{"formula": "InGa₅AlAs₇ (indium gallium aluminum arsenide)", "sg": "No. 160", "xc": "PET-MAD-S 1.6 (machine-learned potential)", "remark": "without LO-TO splitting", "maximum zone-center phonon frequency (no LO-TO splitting) [cm⁻¹]": 375}
{"formula": "LiI (lithium iodide)", "sg": "No. 164", "case": "uniaxial strain ∥ [11̄00]: +0.5%", "xc": "rev-vdW-DF2", "volume [Å3/atom]": 32.7, "lab value": "unstrained LiI (Fm-3m): volume 27.00 Å³/atom (diffraction)"}
{"formula": "Mg₅PdSn intermetallic", "sg": "No. 123", "xc": "DFT (PBEsol)", "volume [Å3/atom]": 21.0}
{"formula": "Lu₂PtAl₃ intermetallic", "sg": "No. 166", "case": "lattice fixed to that of La₂PtAl₃", "xc": "r2SCAN meta-GGA", "electrical resistivity at 300 K [μΩ cm]": 38.5}
{"formula": "La₂Zn₃InAl₄ intermetallic", "sg": "No. 38", "xc": "DFT (PBEsol)", "ΔHf [eV atom⁻¹]": -0.43}
{"formula": "Li2ZnGeTe4", "sg": "I-4", "xc": "DFT (PBEsol)", "wavenumber of the lowest-lying optical phonon at the Brillouin zone centre (negative if imaginary) [cm⁻¹]": 36.13}
{"formula": "Ni2PtAg3Bi6", "sg": "R-3", "case": "-0.5% biaxial strain in the (0001) plane", "xc": "PET-OMAD-S (machine-learned potential)", "E_strain [meV/atom]": 0.374, "avg. in-plane stress (+ = tension) [GPa]": -0.535}
{"formula": "SrScInSnO₆", "sg": "No. 146", "xc": "HSE06 hybrid DFT", "computed lowest direct band-gap energy E_dir [eV]": 4.299}
{"formula": "SiN₂", "sg": "No. 205", "case": "uniaxial strain ∥ [110]: +1.5%", "xc": "DFT (PBEsol)", "volume [Å3/atom]": 7.4}
{"formula": "ScZrGa intermetallic", "sg": "No. 129", "xc": "mBEEF", "volume [Å3/atom]": 20.5}
{"formula": "Fe4Pd5", "sg": "I4/mmm", "xc": "DFT (PBEsol)", "magnetic moment [μ_B/atom]": 1.45}
{"formula": "Cd₂Pb₂ZnSe₅ (cadmium lead zinc selenide)", "sg": "No. 160", "xc": "DFT (PBEsol)", "volume [Å3/atom]": 30.1}
{"formula": "L12 VPt₃", "case": "uniaxial strain ∥ [001]: -3%", "xc": "r²SCAN+rVV10", "magnetic moment [μ_B/atom]": 0.34, "lab value": "unstrained VPt3 (Pm-3m): saturation moment per atom 0.025 μB (4.2 K, high-field magnetization to 150 kOe)"}
{"formula": "Ti₂NbMoN₂ (titanium niobium molybdenum nitride)", "sg": "No. 44", "case": "lattice fixed to that of Ti₂VMoN₂", "xc": "TM", "density of electronic states g(E) within roughly 0.2 eV on either side of the Fermi level [states/eV per atom]": 0.509}
{"formula": "SrMg2Hf2O7", "sg": "I4/mmm", "xc": "r2SCAN meta-GGA", "ρ_calc [g/cm³]": 6.743, "avg. NN distance rNN [Å]": 2.133, "a-axis length [Å]": 4.136, "unit-cell parameter c [Å]": 17.42, "average Hf-site bond length (5 nearest neighbors) [Å]": 2.060}
{"formula": "ordered FrMnBr₀.₅Cl₂.₅", "sg": "No. 38", "case": "+2.4% strain along [100], no Poisson relaxation", "xc": "r2SCAN meta-GGA", "remark": "not the ground state", "maximum site-projected spin moment [Bohr magnetons]": 4.569, "E_strain [meV/atom]": 2.582, "applied uniaxial stress (σ > 0 for tension) [GPa]": 1.100}
{"formula": "CaInAsO", "sg": "No. 186", "xc": "MS-PBEl", "direction-averaged hole mass mh (harmonic mean) [m_e]": 0.207}
{"formula": "Co₂CuAl₅ intermetallic", "sg": "No. 6", "xc": "DFT (PBEsol)", "bulk modulus B0 [GPa]": 136}
{"formula": "Sn₃ZnO₄ (tin zinc oxide)", "sg": "No. 38", "case": "biaxially strained by -3% in the (001) plane", "xc": "MACE-MPA-0+D3(BJ) (machine-learned potential)", "remark": "without LO-TO splitting", "maximum zone-center phonon frequency (no LO-TO splitting) [cm⁻¹]": 542}
{"formula": "AlNbO₄ (aluminum niobium oxide)", "sg": "No. 13", "xc": "r2SCAN meta-GGA", "bulk modulus B0 [GPa]": 221}
{"formula": "LaMo₅ intermetallic", "sg": "No. 123", "xc": "r2SCAN meta-GGA", "density of electronic states g(E) within roughly 0.4 eV on either side of the Fermi level [states/eV per atom]": 0.985, "maximum zone-centre phonon frequency ω_max of the modelled cell [cm⁻¹]": 245.9}
{"formula": "Ga7PAs6", "sg": "I-4m2", "xc": "HSE06 hybrid DFT", "ΔHf [eV atom⁻¹]": -0.47}
{"formula": "zinc blende CoN", "case": "external pressure of 12 GPa", "xc": "r2SCAN meta-GGA", "remark": "without LO-TO splitting", "maximum zone-center phonon frequency (no LO-TO splitting) [cm⁻¹]": 688}
{"formula": "CsH₂I", "sg": "No. 59", "case": "biaxially strained by +0.8% in the (001) plane", "xc": "DFT (PBEsol)", "E_strain [meV/atom]": 0.204, "avg. in-plane stress (+ = tension) [GPa]": 0.135}
{"formula": "LaIrSiP", "sg": "No. 129", "xc": "r2SCAN meta-GGA", "volume [Å3/atom]": 20.0}
{"formula": "PdNiAs", "sg": "P-62m", "xc": "TM", "density of electronic states g(E) within roughly 0.4 eV on either side of the Fermi level [states/eV per atom]": 0.542}
{"formula": "CaTa₂O₆ (calcium tantalum oxide)", "sg": "No. 123", "xc": "RPA@r²SCAN", "ΔHf [eV atom⁻¹]": -3.16}
{"formula": "ZrMoS₄ (zirconium molybdenum sulfide)", "sg": "No. 59", "case": "+3.6% strain along [100], no Poisson relaxation", "xc": "r²SCAN+D3(BJ)", "wavenumber of the lowest-lying optical phonon at the Brillouin zone centre (negative if imaginary) [cm⁻¹]": 25.75}
{"formula": "ordered MoSn₁.₅Si₀.₅", "sg": "No. 42", "xc": "PET-OMat-S (machine-learned potential)", "remark": "without LO-TO splitting", "maximum zone-center phonon frequency (no LO-TO splitting) [cm⁻¹]": 244}
{"formula": "Na2HfBrI5", "sg": "I4mm", "xc": "r2SCAN meta-GGA", "ρ_calc [g/cm³]": 3.793, "avg. NN distance rNN [Å]": 2.874, "a-axis length [Å]": 8.299, "unit-cell parameter c [Å]": 11.94, "average Na-site bond length (12 nearest neighbors) [Å]": 4.196}
{"formula": "Ni3In2Se2", "sg": "R-3m", "case": "at 16 GPa", "xc": "GAM", "computed band gap [eV]": 0.00}
{"formula": "TaV₃Ge₂C₂", "sg": "No. 156", "xc": "HSE06 hybrid DFT", "remark": "without LO-TO splitting", "maximum zone-center phonon frequency (no LO-TO splitting) [cm⁻¹]": 682}